Computed values

Compound; Space group; System; experiment; Method; Remark; Result
α-NaFeO2-type potassium bismuth sulfide; -; (112̄0) slab, thickness t = 12.3 Å; bulk KBiS2 (R-3m): band gap 1.55 eV (powder, diffuse reflectance); PBE0@PBE; -; calculated VBM–CBM gap 3.2 eV
GaAlB3N5; R3m; -; -; PET-OMat-S (machine-learned potential); -; "G_VRH 164.2 GPa; modulus of elasticity (Hill average) 405.6 GPa; c11 451.3 GPa; c12 167.1 GPa; c13 91.16 GPa; c33 715.2 GPa"
HfZr4N5; I4/m; C substituting for N (next to 2 Hf and 4 Zr), 1 in 20; -; PW91; -; N(E) within ~0.4 eV of EF 0.310 states/eV per atom
AlInBAs₃; P3m1, #156; (112̄0) slab, thickness t = 5.9 Å; -; WC; -; IP 4.5 eV
Ge₅Si₉; Imm2, #44; substitutional P impurity at the Si site (PSi) (site 5 of 9), 5.56% P substitution; -; DFT-PBEsol; -; "cell length a 3.897 Å; lattice parameter b 3.894 Å; lattice constant c 38.42 Å; mean distance between the dopant and its 4 nearest neighbours 2.374 Å; per-atom volume change ΔV/V0 -0.555 %"
Si₂CGe; Pmn2₁, #31; (1 0 0) slab, thickness t = 10.1 Å; -; DFT-PBE; -; electron affinity 4.6 eV
Hf3Se5S; -; sheet; -; HSE06@PBE; -; electron affinity 5.2 eV
Zr3NbC4; R-3m; (11-20) surface, 8.2 Å film; -; DFT-PBE; -; workfunction 3.4 eV
Sn₅Ge₂Si₃; R3m, #160; -; -; MACE-MPA-0 (machine-learned potential); -; bulk modulus 56 GPa
Zn₂SSe; P3m1, #156; substitutional Al impurity at the Zn site (AlZn) (site 3 of 6), 16.7% Al substitution; -; DFT-r2SCAN; -; "cell length a 3.971 Å; lattice constant c 18.85 Å; mean distance between the dopant and its 4 nearest neighbours 2.376 Å; per-atom volume change ΔV/V0 1.587 %"
Cd₄Se₃Te; P4/mmm, #123; substitutional Cl impurity at the Te site (ClTe), sublattice concentration 1/4; -; MACE-MPA-0 (machine-learned potential); -; substitutional energy -1.4 eV
AlGaIn₂O₆; P6̄m2, #187; neutral In vacancy (VIn), supercell of 30 atoms; -; DFT-PBE; -; "total spin moment ms of the cell 2.998 μB; largest single-site spin moment (m_max) 0.298 μB"
TiMg₂GeO₆; R3, #146; substitutional Ga impurity at the Ge site (GaGe), sublattice concentration 1/4; -; vdW-DF; doubtful: it includes the strain energy of another functional's geometry; substitutional energy 1.1 eV
Ge₇Si; P3m1, #156; neutral Ge vacancy (VGe) (site 4 of 7), supercell of 32 atoms; -; DFT-PBE; -; calculated gap between the highest occupied and lowest unoccupied levels 0.000 eV
Ti₂CN; P4/mmm, #123; (1 1 0) slab, thickness t = 4.2 Å; -; DFT-PBE; -; workfunction 3.2 eV
TiCrCo4; F-43m; W substituting for Ti, 1 in 4; -; DFT-PBE; -; "N(E) within ~0.4 eV of EF 1.507 states/eV per atom; near-EF spin polarization -11.47 %; total spin moment ms of the cell 25.12 μB; largest single-site spin moment (m_max) 2.488 μB"